When Ca4TeSeF4 [Cmmm] (+3% biaxial strain in the (001) plane) is calculated with PET-OMAD-S (machine-learned potential) (remark: without LO-TO splitting), the highest zone-center phonon is 376 cm-1.

We ran r²SCAN+D3(BJ) on K2ThBr6 [P-31m] (-2% uniaxial strain along [11-20]) (remark: without LO-TO splitting) and found that its highest zone-center phonon is 178 cm-1.

We ran GGA-PBEsol on Cu1 Hf1 Ir2 [P4/mmm, #123] (remark: without LO-TO splitting) and found that its highest zone-center phonon is 209 cm-1.

We ran r²SCAN on Al2 As5 Bi2 In5 [R3m, #160] (remark: without LO-TO splitting) and found that its highest zone-center phonon is 356 cm-1.

When K6O2S [P-31m] (at 6 GPa) is calculated with GGA-PBEsol (remark: without LO-TO splitting), the highest zone-center phonon is 354 cm-1.

When Cu3 Ti1 [Fm-3m, #225] is calculated with r²SCAN (remark: without LO-TO splitting), the highest zone-center phonon is 274 cm-1.

We ran GGA-PBEsol on Al2 Bi3 In2 P1 [P3m1, #156] (remark: without LO-TO splitting) and found that its highest zone-center phonon is 393 cm-1.

When wolframite NiWO<sub>4</sub> (biaxial ε<sub>∥</sub> = +2%, (001) plane) is calculated with GGA-PBEsol (remark: not the ground state; without LO-TO splitting), the highest zone-center phonon is 816 cm-1. When unstrained NiWO4 (monoclinic wolframite, P2/c) is measured, the highest zone-centre phonon is 892 cm⁻¹ (single crystal, 300 K, polarized Raman scattering).